Computed values

formula, space group, case, functional, bulk modulus B_0 [GPa], experimental value
EuNbN2, R-3m, -, DFT (PBE), 199, -
NiB4, Pnnm, -, DFT (r2SCAN), 245, -
Ti2NiAs2, P63/mmc, -, DFT (PBE), 134, -
HfNiGa, P-62m, -, DFT (PBE), 149, -
C14 LuTc2, -, -, DFT (r2SCAN), 190, -
Zr2PtIn8, P4/mmm, -, DFT (r2SCAN), 87, -
Sc2NiB6, P4/mbm, -, DFT (PBE), 196, -
HoPt2Ge2, P21/c, -, DFT (PBE), 131, -
KEuO2, R-3m, -, DFT (r2SCAN), 79, -
ScNiGa, Pnma, -, DFT (r2SCAN), 118, -
WRe2B, Pnma, -, DFT (r2SCAN), 373, -
RbTl5O3, P31m, -, r2SCAN+rVV10, 27, -
TiTaO4, Cmmm, -, DFT (PBE), 205, -
W2FeNiB2, Pmn21, spin-restricted, DFT (r2SCAN), 349, -
LuWB4, Cmmm, -, DFT (r2SCAN), 235, -
GdTaRu4Si3, P4/nmm, -, DFT (r2SCAN), 196, -
TmNiB2, Pnma, -, DFT (PBE), 157, -
Ta3Nb3InSn, R3, -, DFT (PBE), 164, -
monoclinic thorium dicarbide, -, -, DFT (r2SCAN), 123, -
K2CdPb, Cmcm, -, r2SCAN+rVV10, 15, -
GdBO3, Pnma, -, DFT (r2SCAN), 128, "GdBO3 (monoclinic pseudo-vaterite, C2/c): bulk modulus = 170 GPa (nanostructure, 300 K, synchrotron powder XRD in diamond anvil cell)"
Li6B5C7, P-62m, -, DFT (PBE), 160, -
ScCo2C2, P63/mmc, -, DFT (r2SCAN), 237, -
Tm6FeBi2, P-62m, -, DFT (r2SCAN), 62, -
delafossite CuCoO2, -, -, DFT (PBE), 182, -
ErRh2Si, Pnma, -, DFT (PBE), 156, -
RhPtZn2, Fm-3m, -, DFT (PBE), 177, -
EuPtCd2, Cmcm, -, DFT (r2SCAN), 69, -
LaCl2F, C2/c, spin-restricted, DFT (r2SCAN), 48, -
K3AuCl2, I4/mmm, -, r2SCAN+rVV10, 18, -
WNi2Ir, Cmcm, -, DFT (r2SCAN), 298, -
L21 Ni2NbGa, -, -, DFT (r2SCAN), 203, -